Simulation summary

* Rb2TeBr2Cl2I2 [C2/m], [010] axis strained by -4.5%, remaining dimensions unchanged: r2SCAN directionally averaged hole effective mass (harmonic mean) 1.024 m₀, energy difference ΔE with respect to the unstrained lattice 5.371 meV per atom, longitudinal stress in uniaxial tension (+) or compression (−) -0.995 GPa
* titanium hafnium niobium oxide TiHf2NbO8 [Cm], ε_[001] = -2.4%, uniaxial: r2SCAN unit-cell parameter a 10.96 Å, b lattice parameter 3.951 Å, lattice parameter c 7.688 Å, ρ 6.654 g/cm3, mean distance to the closest neighbouring atom 1.990 Å, shortest Nb nearest-neighbour distance 1.954 Å
* InAl3SbAs3 [Pmm2]: BEEF-vdW polycrystalline longitudinal sound velocity 4.866 km s⁻¹, aggregate shear-wave velocity VS 2.786 km s⁻¹, Debye temperature derived from elastic moduli 307.8 K
* Cu2ZnSiS4 [Pc]: r2SCAN cell volume per atom 18 Å3/atom [experiment: Cu2ZnSiS4 (Pmn21): volume 18.26 Å³/atom (296 K, diffraction)]
* silver tricyanomethanide [Ima2], pressure: 4 GPa: HSE06+D3(BJ) calculated E_gap 4.5 eV
* W-Fe-Pt compound W2FePt9 [P4/mmm]: PET-OMat-S (machine-learned potential) ΔEf -0.2 eV atom⁻¹
* tantalum vanadium silicide TaV2Si6 [C222]: PBEsol cell volume per atom 13 Å3/atom
* scandium gallium telluride Sc5GaTe4 [I4/m]: PET-OMat-S (machine-learned potential) lowest optical phonon frequency at Γ (imaginary shown as negative) 52.65 cm^-1
* lutetium aluminum hydride LuAlH6 [R-3m], pressure: 4 GPa: r2SCAN+D4 calculated lowest direct bandgap 3.222 eV
* V-Mn-Sn compound VMn2Sn [P4/mmm]: LDA (remark: doubtful) calculated E_gap 0.0 eV
* strontium lead chloride SrPbCl6 [R-3]: GLLB-SC conduction-band effective mass 1.32 m₀
* BWO [Aea2]: PET-OMat-S (machine-learned potential) cell volume per atom 14 Å3/atom [experiment: Bi2WO6 (Pca21): volume 13.53 Å³/atom (296 K, diffraction)]
* magnesium indium tin antimonide MgInSnSb [P4mm]: PBEsol density of states within about 0.2 eV of the Fermi energy 0.397 states/eV per atom, average Fermi velocity 9.369 10⁵ m/s
* BaLaPSe [R3m]: HSE06 ρ 5.039 g/cm3, mean distance to the closest neighbouring atom 3.087 Å, unit-cell parameter a 4.436 Å, lattice parameter c 22.41 Å, mean bond length between the Ba site and its 6 nearest neighbours 3.289 Å
* AgCdPS4 [I-4]: r2SCAN calculated E_gap 2.4 eV
* strontium tin zirconium oxide SrSnZr2O6 [R3], pressure: 4 GPa: LAK directionally averaged hole effective mass (harmonic mean) 2.202 m₀